Formula & Space group & System & observed & Theory & Remark & Result \\
\hline
rhombohedral Ba2LaNbO6 (barium lanthanum niobium oxide) & R-3, rhombohedral & -1.6% (0001) biaxial strain & - & HISS+SOC & - & calculated Eg (direct) 5.496 eV \\
orthorhombic BaSeI & Immm, orthorhombic & same cell size and shape as BaTeI & - & DFT-HSE06 & - & calculated Eg (direct) 3.134 eV \\
orthorhombic NaIn2I3 (sodium indium iodide) & Immm, orthorhombic & -3% (010) biaxial strain & - & PBE0+SOC & - & calculated Eg (direct) 2.837 eV \\
monoclinic Tl4SiGe3P4 & Cm, monoclinic & same cell size and shape as Al4SiGe3P4 & - & DFT-PBEsol & doubtful: the gap is so narrow that the bands may be crossed or inverted & calculated Eg (direct) 0.024 eV \\
InAl5N4As2 & R3 & +2.4% biaxial strain in the (0001) plane, other dimensions held & - & DFT-HSE06 & - & calculated Eg (direct) 2.250 eV \\
BeCd3Se4 & I-42m & - & - & DFT-HSE06 & - & calculated Eg (direct) 2.040 eV; harmonic mean of the directional hole effective masses 0.318 m₀ \\
CaInP & P3m1 & - & - & DFT-HSE06 & - & calculated Eg (direct) 1.517 eV \\
YInF4 & C2/c & on the lattice of ScInF4 & - & DFT-HSE06 & - & calculated Eg (direct) 3.033 eV \\
ScInGa2N4 & P3m1 & at 4.5 GPa & - & DFT-r2SCAN & - & calculated Eg (direct) 1.565 eV \\
tetragonal CsAgCl2 (cesium silver chloride) & P4/nmm, tetragonal & - & - & TASK & - & calculated Eg (direct) 4.290 eV \\
orthorhombic CaCdZn2S4 (calcium cadmium zinc sulfide) & Amm2, orthorhombic & - & - & DD-r2SCANH & - & calculated Eg (direct) 3.433 eV \\
tetragonal Mg2Zn3Se5 (magnesium zinc selenide) & I-4m2, tetragonal & - & - & optB86b-vdW & - & calculated Eg (direct) 1.661 eV \\
2H-molybdenum(IV) telluride & P6_3/mmc, hexagonal & - & smallest direct gap = 1.03 eV (room-temperature photoluminescence) & rVV10 & - & calculated Eg (direct) 0.935 eV \\
orthorhombic B2NP & Pmn2_1, orthorhombic & -1.5% strain applied along the [010] axis & - & DFT-r2SCAN & - & calculated Eg (direct) 0.998 eV \\
monoclinic Sc2Cu2STe3 & C2, monoclinic & - & - & PBEsol0+SOC & - & calculated Eg (direct) 1.531 eV \\
tetragonal ScAlN2 (scandium aluminum nitride) & P4/mmm, tetragonal & at 4.5 gigapascals & - & DFT-HSE06 & - & calculated Eg (direct) 1.780 eV \\